Computed values

r²SCAN+D4 run on ZrSe₂ (No. 166) finished: ω_max(Γ) without LO-TO splitting = 250 cm⁻¹, position of the strongest Raman peak = 194 cm⁻¹, Raman scattering efficiency of the strongest peak above 50 cm⁻¹ = 7157.4 10⁻⁹ per cm and steradian, Raman efficiency summed over all non-longitudinal modes above 50 cm⁻¹ = 9242.3 10⁻⁹ per cm and steradian, integrated intensity of the strongest Raman peak relative to the total above 50 cm⁻¹ (LO modes excluded) = 77 %
DFT (r2SCAN) run on LiBiF4 (I41/a) finished: ρ = 6.23 g/cm^3, E_compound − E_competing phases = -1 meV atom⁻¹, E_coh = 4.03 eV/atom
r²SCAN, for the best-conducting or the mean polarisation run on SrCdIn (No. 62) finished: first plasmon energy Ep (best-conducting or mean polarisation) = 9.93 eV
DFT (r2SCAN) run on Na₂AgAs (No. 63) finished: average volume per atom = 22.7 Å³ per atom; vs observed: Na2AgAs (C2221): volume 22.60 Å³/atom (diffraction)